Computed values

Task: estimate the HSE06 result for Sb2Se2Te (No. 160) (-1% biaxial strain in the (0001) plane) (remark: doubtful: the step to a band edge, which was taken from another method's bands, may not hold here).
Answer: theoretical minimum vertical band gap 0.329 eV

Task: estimate the r²SCAN result for ordered Si0.5Sn0.5 (No. 186) (at 8 GPa).
Answer: theoretical minimum vertical band gap 0.946 eV

Task: estimate the GW (G0W0 from PBE) result for ordered Mg0.5Zn0.5O (No. 160) (+2.4% biaxial strain in the (0001) plane).
Answer: theoretical minimum vertical band gap 3.277 eV
When Mg0.5Zn0.5O (alloy, P63mc) is measured, the band gap is 4.5 eV (film).

Q: What does r²SCAN give for K4Cl3Br (R-3m) (+3% biaxial strain in the (0001) plane)?
A: The theoretical minimum vertical band gap is 5.240 eV.